## VHfSe$_{2}$Te$_{2}$ (P2/m, No. 10)
rVV10 results
remark: without LO-TO splitting
highest zone-center phonon frequency: 226 cm-1

## ordered Cd$_{0.5}$Hg$_{0.5}$Se (P4/mmm, No. 123)
RPA@r²SCAN results
formation energy: -0.36 eV/atom

## HgBaO$_{2}$ (P6$_{3}$/mmc, No. 194)
vdW-DF2 results
formation energy: -1.85 eV/atom

## Sr4Sb2O (I4mm)
DD-RSH-CAM results
computed smallest direct gap: 1.943 eV

## CdZn$_{2}$W$_{3}$Ge$_{6}$ (Fmmm, No. 69)
r²SCAN+SOC results
remark: doubtful: it includes the strain energy of another functional's geometry
formation energy: 0.55 eV/atom

## AlSe$_{2}$ (C2/m, No. 12)
r²SCAN+D3(BJ) results
volume: 22.3 Å³/atom

## monoclinic Hg₂SSe₄TeZn₄ (C2, monoclinic)
HSE06 results
computed band gap: 1.28 eV

## zinc-blende GaN (F-43m)
HSE06 results
volume: 11.4 Å³/atom
lab value: GaN (P63mc): volume 11.52 Å³/atom (diffraction)

## BaMgCu2 (R-3m)
HSE06 results
density of states within about 0.2 eV of the Fermi level: 0.497 states/eV per atom
mean Fermi velocity: 6.298 10⁵ m/s

## NaLiTe (F-43m)
GGA-PBEsol results
remark: without LO-TO splitting
highest zone-center phonon frequency: 222 cm-1

## stannite Cu2HgSiTe4 (I-42m)
GGA-PBEsol results
remark: without LO-TO splitting
highest zone-center phonon frequency: 350 cm-1

## SbNS$_{2}$Cl$_{6}$ (Immm, No. 71), pressure: 1.5 GPa
PET-OMat-S+D3(BJ) (machine-learned potential) results
volume: 23.4 Å³/atom
lab value: SbNS2Cl6 (Immm) at ambient pressure: volume 26.22 Å³/atom (diffraction)

## HfV2S4 (Imma)
r²SCAN results
net magnetic moment: 0.00 μB/atom

## double perovskite ScBa$_{2}$SbO$_{6}$, +0.75% equibiaxial strain in (001)
GGA-PBEsol results
static dielectric constant: 24.3
lab value: unstrained ScBa2SbO6 (tetragonal): static permittivity 24.3 (at 1 MHz)

## Hg4ZnS5 (I-4m2), -0.5% uniaxial strain along [100]
Stillinger-Weber (force field) results
lowest optical phonon at the zone centre (negative if imaginary): 35.43 cm⁻¹

## NaAl2S3I (Cm), -1.5% biaxial strain in the (001) plane
r²SCAN+rVV10 results
computed smallest direct gap: 2.945 eV

## SiTe$_{2}$ (I$\bar{4}$2d, No. 122), +1.6% strain applied along the [001] axis
r²SCAN results
volume: 34.6 Å³/atom

## HgHfS$_{2}$ (P3m1, No. 156)
TASK results
hole mass (harmonic mean over directions): 0.862 m_e

## MgSrBa (F$\bar{4}$3m, No. 216)
GGA-PBEsol results
bulk modulus: 13 GPa

## CaMg5Bi4 (P-3m1)
PBE0 results
computed smallest direct gap: 1.191 eV

## HfCa$_{2}$Se$_{4}$ (I4/mmm, No. 139)
GGA-PBEsol results
formation energy: -1.44 eV/atom

## 8H-SiC (P63mc), at 2.5 GPa
PET-OMat-S (machine-learned potential) results
mean lattice thermal conductivity at 300 K: 338.7 W/(m K)
lattice thermal conductivity across the c axis at 300 K: 386.8 W/(m K)
lattice thermal conductivity along the c axis at 300 K: 242.6 W/(m K)
mean lattice thermal conductivity at 300 K with a single isotope of each element: 381.9 W/(m K)
lab value: SiC (4H, P63mc) at ambient pressure: thermal conductivity 345 W/(m K) (single crystal, along c, 300 K, semi-insulating); SiC (6H, P63mc): thermal conductivity 4.9 W/(cm K) (single crystal, in the basal plane, 300 K, n-type, N impurity 1e17 per cm3, longitudinal heat flow); SiC (phase not stated) at ambient pressure: thermal conductivity 4.9 W/(cm K) (300 K)

## AgBa$_{2}$LiP$_{2}$ (P$\bar{6}$m2, No. 187)
OFR2 results
mean electron effective mass: 0.45 m_e

## C40 WSi$_{2}$, -0.8% strain applied along the [11$\bar{2}$0] axis
r²SCAN results
remark: without LO-TO splitting
highest zone-center phonon frequency: 423 cm-1
lab value: WSi2 (I4/mmm): highest zone-centre phonon 450 cm⁻¹ (film, Raman scattering)

## InAu$_{5}$Sb (P4/mmm, No. 123), in the unit cell of Pd$_{5}$InSb
GGA-PBEsol results
computed band gap: 0.00 eV

## Pd$_{2}$AuLa (R3m, No. 160)
RPA@r²SCAN results
formation energy: -0.61 eV/atom

## SrPb5Te6 (C2/m), at 1.5 GPa
optB88-vdW results
volume: 35.5 Å³/atom

## Mn2RhIn (F-43m)
r²SCAN results
remark: not the ground state
density: 8.575 g/cm³
mean distance to the nearest neighbour: 2.741 Å
lattice constant a: 6.331 Å
mean distance from the Rh site to its 8 nearest neighbours: 2.741 Å

## AlGaPbSe$_{4}$ (P4/nbm, No. 125)
GGA-PBEsol results
elastic constant C13: 20.83 GPa
elastic constant C33: 95.44 GPa
elastic constant C44: 21.18 GPa
Poisson's ratio (Hill average): 0.272
longitudinal speed of sound in a polycrystal: 3.362 km/s
transverse speed of sound in a polycrystal: 1.882 km/s

## Ge$_{3}$ScGaTe$_{6}$ (R3m, No. 160)
r²SCAN+SOC results
remark: doubtful: it includes the strain energy of another functional's geometry
formation energy: -0.37 eV/atom

## ordered Mg$_{0.25}$Hg$_{0.25}$Zn$_{0.5}$S (R3m, No. 160), -1.2% equibiaxial strain in (0001)
LDA results
energy relative to the unstrained cell: 2.364 meV/atom
mean in-plane stress, positive in tension: -1.521 GPa

## Hf2NS (P63/mmc)
SevenNet-0 (machine-learned potential) results
formation energy: -1.61 eV/atom